DFT results

IrCu (R$\bar{3}$m, rhombohedral) by PBE -> theoretical band gap 0.00 eV
AgCuSn (I4/mmm), +2.4% uniaxial strain along [110] by LDA -> density of states within about 0.2 eV of the Fermi energy 0.325 states/eV per atom
Hf$_4$S$_7$Se (Pm, monoclinic) by PBE+D3(BJ) -> theoretical band gap 0.74 eV
Al$_3$PAs$_2$ (I$\bar{4}$m2, tetragonal) by PBEsol -> Hill-averaged shear modulus G$_H$ 41.64 GPa, modulus of elasticity (Hill average) 105.8 GPa, C11 140.9 GPa, C12 32.34 GPa, C13 58.09 GPa
Ba2CaAs2 (Cmc21), +2.4% biaxial strain in the (001) plane by HSE06@PBE -> theoretical band gap 1.61 eV
InGaAsSb (P3m1, trigonal), -2.4% isotropic strain within the (0001) plane by PBE+D3 -> theoretical band gap 0.00 eV
ZrTi2N2O (I4mm) by MACE-MPA-0 (machine-learned potential) -> formation energy per atom -1.95 eV/atom
WMoSe$_4$, sheet, biaxially strained in plane by +1% by LDA -> E$_{vac}$ − E$_{CBM}$ 3.93 eV
AgGaSSe (P$\bar{6}$m2, hexagonal) by PBE+D3(BJ) -> D$_{calc}$ 5.127 g cm⁻³, mean nearest-neighbour distance 2.438 angstrom, a 3.683 angstrom, unit cell dimension c 15.92 angstrom, ⟨d$_{NN}$⟩ (Ag site, 4-fold coordination) 2.576 angstrom
ScGaAs2O8 (P-4) by revPBE -> m$_e$* 0.92 m_e
LaFe3Si2 (P6/mmm), +2.4% biaxial strain in the (0001) plane by PBE (remark: doubtful) -> strain energy per atom 10.90 meV per atom
chalcopyrite CuGaSe$_2$, +1.5% isotropic strain within the (001) plane by MACE-MPA-0+D3(BJ) (machine-learned potential) -> frequency of the lowest Γ-point optical mode (negative values denote imaginary frequencies) 60.91 cm⁻¹
TiNb$_2$MoN$_4$ (P3m1, trigonal), +0.5% isotropic strain within the (11$\bar{2}$0) plane by optB88-vdW -> density of states within about 0.2 eV of the Fermi energy 0.401 states/eV per atom
WO$_3$ (P4/nmm, tetragonal), -3% isotropic strain within the (110) plane by PBEsol -> volume 13.2 Å^3/atom [experiment: unstrained WO3 (P4/nmm): volume = 13.83 Å³/atom (diffraction)]
CsCl-type RhAl by PBEsol -> density of states within about 0.2 eV of the Fermi energy 0.276 states/eV per atom, mean Fermi velocity ⟨v$_F$⟩ 5.631 10⁵ m/s, Hill-averaged shear modulus G$_H$ 95.91 GPa, modulus of elasticity (Hill average) 249.5 GPa, C11 305.1 GPa, C12 160.4 GPa
MoN (P6$_3$/mmc, hexagonal), -1.5% isotropic strain within the (0001) plane by AM05 -> density of states within about 0.2 eV of the Fermi energy 0.395 states/eV per atom
PbF$_4$ (I4/mmm, tetragonal), at 8 GPa by PBE+D3(BJ) -> a 4.234 angstrom, unit cell dimension c 7.173 angstrom, D$_{calc}$ 7.316 g cm⁻³, mean nearest-neighbour distance 2.031 angstrom, minimum distance from F to its nearest neighbors 1.975 angstrom, longest F bond length in the first coordination shell 2.117 angstrom [experiment: PbF4 (I4/mmm) at ambient pressure: density = 6.7 g/cm³; PbF4 (SnF4 type, I4/mmm) at ambient pressure: a = 4.247, c = 8.03 Å]
Cr (Fm$\bar{3}$m, cubic) by r2SCAN+rVV10 (remark: doubtful: the cell is unstable against strain in DFT) -> C11 -26.93 GPa, C12 417.2 GPa, C44 -166.3 GPa
SnSi$_2$ (Cm, monoclinic), at the lattice parameters of GeSi$_2$ by PBEsol -> density of states within about 0.4 eV of the Fermi energy 0.082 states/eV per atom, Hill-averaged shear modulus G$_H$ 24.75 GPa, modulus of elasticity (Hill average) 68.67 GPa
SiGe$_5$N$_8$ (Pm, monoclinic), +2% isotropic strain within the (001) plane by PBE -> m$_e$* 0.25 m_e
Ba$_2$ZrNbO$_6$ (P4/mmm, tetragonal) by MACE-MPA-0 (machine-learned potential) -> Hill-averaged shear modulus G$_H$ 75.24 GPa, modulus of elasticity (Hill average) 193.2 GPa, C11 245.3 GPa, C12 115.4 GPa, C13 85.49 GPa, C33 278.3 GPa
hexagonal LiO, +0.75% isotropic strain within the (0001) plane by PBEsol -> hole effective mass (harmonic mean over directions) 2.703 m_e, strain energy per atom 0.359 meV per atom, mean in-plane stress σ$_∥$ (positive = tensile) 1.700 GPa
RbAu$_4$In$_2$ (I4/mcm, tetragonal), uniaxially strained by +0.8% along [001] by r2SCAN -> average strain perpendicular to the loading direction -0.396 %
fluorite ThO$_2$ by PBEsol+D3(BJ)-ATM -> ε(0) 19.3 [experiment: static permittivity = 18.9 (298 K)]
cubic LaAlO$_3$ by WC (remark: doubtful) -> hole effective mass (harmonic mean over directions) 0.906 m_e
MoCo (P-6m2), on the lattice of MoRu by PW91 -> net spin moment 0.34 Bohr magnetons per atom
ZrTe$_2$ (P$\bar{3}$m1, trigonal) by LDA -> volume 27.6 Å^3/atom
MgLaAlO4 (I4mm) by SCAN -> m$_e$* 0.39 m_e
W2MoGeSi5 (Cm) by SevenNet-l3i5 (machine-learned potential) -> formation energy per atom -0.33 eV/atom
PdFePtNi (Pmmm) by LDA -> volume 12.7 Å^3/atom
anhydrite (CaSO$_4$), (100)-plane biaxial strain: +1%, cell clamped out of plane by HSE06@PBE -> theoretical band gap 7.99 eV
NbTiSiGe (Pmmm) by PBE -> a 3.639 angstrom, unit-cell edge length b 3.800 angstrom, unit cell dimension c 4.625 angstrom, D$_{calc}$ 6.269 g cm⁻³, mean nearest-neighbour distance 2.631 angstrom, minimum distance from Ti to its nearest neighbors 2.631 angstrom